Calculated properties

* Au<sub>2</sub>IBr [P4<sub>2</sub>cm]: hybrid DFT (HSE06) calculated minimum direct energy gap 2.41 eV
* TlLaBr<sub>6</sub> [F222]: r2SCAN+rVV10 calculated minimum direct energy gap 2.21 eV
* cubic perovskite KUO<sub>3</sub>: hybrid DFT (HSE06) calculated minimum direct energy gap 3.77 eV
* NaLiBa<sub>2</sub>H<sub>6</sub> [Fm-3m]: DFT (r2SCAN) calculated minimum direct energy gap 2.76 eV
* ilmenite-type NaNbO<sub>3</sub>: DFT (PBE) calculated minimum direct energy gap 4.10 eV; vs experiment: NaNbO3 (Pbcm): smallest direct gap = 4.45 eV (295 K, spectroscopic ellipsometry)
* BaMg3ThN4 [R-3m]: DFT (r2SCAN) calculated minimum direct energy gap 1.55 eV
* NaLiZnS2 [P3m1]: hybrid DFT (HSE06) calculated minimum direct energy gap 3.11 eV; vs experiment: NaLiZnS2 (alloy, P-3m1): band gap = 3.41 eV (UV-Vis transmission)
* Na2CdSe2 [Ibam]: r2SCAN+rVV10 calculated minimum direct energy gap 1.82 eV
* AcSiO<sub>2</sub>N [P2<sub>1</sub>]: hybrid DFT (HSE06) calculated minimum direct energy gap 4.68 eV
* KSc<sub>2</sub>InS<sub>4</sub> [P2/m]: HSEsol calculated minimum direct energy gap 1.52 eV, density 3.49 g cm⁻³, energy relative to competing phases 40 meV per atom
* SrLu<sub>2</sub>Al<sub>2</sub>O<sub>7</sub> [I4/mmm]: r2SCANh calculated minimum direct energy gap 6.24 eV, density 7.76 g cm⁻³, energy relative to competing phases 34 meV per atom
* Lu<sub>2</sub>ZnTiO<sub>6</sub> [R3]: hybrid DFT (HSE06) calculated minimum direct energy gap 5.21 eV
* HgCdO<sub>2</sub> [C2/m]: HSE06+D3 calculated minimum direct energy gap 2.09 eV, density 9.51 g cm⁻³, energy relative to competing phases -10 meV per atom
* Th(CO<sub>3</sub>)(TeO<sub>3</sub>) [P2<sub>1</sub>/c]: hybrid DFT (HSE06) calculated minimum direct energy gap 5.42 eV, calculated band gap with SOC 5.34 eV
* SnO [P2<sub>1</sub>3]: hybrid DFT (HSE06) calculated minimum direct energy gap 2.81 eV; vs experiment: SnO (P4/nmm): smallest direct gap = 2.5 eV
* NaGaS2 [I-42d]: DFT (r2SCAN) calculated minimum direct energy gap 3.28 eV
* Cs<sub>2</sub>AgBi [Cmcm]: hybrid DFT (HSE06) calculated minimum direct energy gap 1.46 eV
* defect chalcopyrite CdIn<sub>2</sub>Te<sub>4</sub> [I-4]: rev-vdW-DF2 calculated minimum direct energy gap 0.70 eV; vs experiment: smallest direct gap = 1.25 eV
* NaFe(SeO<sub>3</sub>)<sub>2</sub> [P2<sub>1</sub>/c]: hybrid DFT (HSE06) calculated minimum direct energy gap 3.22 eV
* Tl6SnI10 [R3]: hybrid DFT (HSE06) calculated minimum direct energy gap 2.01 eV
* Cs<sub>2</sub>Cu<sub>2</sub>TiSe<sub>4</sub> [P4<sub>2</sub>/mcm]: hybrid DFT (HSE06) calculated minimum direct energy gap 2.67 eV
* NaNbTe2 [No. 194]: hybrid DFT (HSE06) calculated minimum direct energy gap 1.18 eV
* Mg<sub>2</sub>MnO<sub>3</sub> [P2/c]: hybrid DFT (HSE06) calculated minimum direct energy gap 3.97 eV, density 4.27 g cm⁻³
* AgSH [P212121]: hybrid DFT (HSE06) calculated minimum direct energy gap 2.28 eV